DFT results

Within PBE+D3(BJ), germanium carbide [R-3m] (biaxial ε∥ = +1.2%, (0001) plane) is found to have an energy relative to the unstrained cell of 4.624 meV/atom and a mean in-plane stress, positive in tension of 4.874 GPa.
CaGaSiH [P3m1] was studied in r²SCAN, where its volume equals 17.1 Å³/atom. Measurements on it find a volume of 17.26 Å³/atom (diffraction).
Within optB86b-vdW, B2 RuAl [Pm-3m] is found to have a volume of 13.4 Å³/atom. As measured, it has a volume of 13.39 Å³/atom (diffraction).
SrNa [Pm-3m] was studied in GGA-PBEsol, where its volume equals 44.2 Å³/atom.
B32 LiGa was studied in GGA-PBEsol, where its volume equals 14.6 Å³/atom. In the lab, LiGa (Fd-3m) shows a volume of 14.54 Å³/atom (diffraction).
Within PBE+D3(BJ), rocksalt rubidium chloride [Fm-3m] is found to have a shear modulus (Hill average) of 8.44 GPa, a Young's modulus (Hill average) of 21.62 GPa, an elastic constant C11 of 40.29 GPa, an elastic constant C12 of 4.59 GPa and an elastic constant C44 of 4.84 GPa. As measured, it has a shear modulus of 7.8 GPa, a Young's modulus of 19.73 GPa (NaCl structure, polycrystal, 298 K, Voigt-Reuss-Hill average of single-crystal constants, from single-crystal elastic constants), a C11 of 36.45 GPa (rock salt, single crystal), a C12 of 6.2 GPa (cubic, 298 K) and a C44 of 4.75 GPa (rock salt, single crystal).
Within GGA-PBEsol, zinc-blende ZnSe [F-43m] (at 1 GPa) is found to have a mean lattice thermal conductivity at 300 K of 20.95 W/(m K) and a mean lattice thermal conductivity at 300 K with a single isotope of each element of 22.07 W/(m K). As measured, ZnSe (sphalerite, F-43m) at ambient pressure has a thermal conductivity of 19 W/(m K).
Within PET-OMAD-S (machine-learned potential), alpha-boron [R-3m] (biaxial ε∥ = -2.4%, (10-10) plane) is found to have an energy relative to the unstrained cell of 14.93 meV/atom and a mean in-plane stress, positive in tension of -14.57 GPa.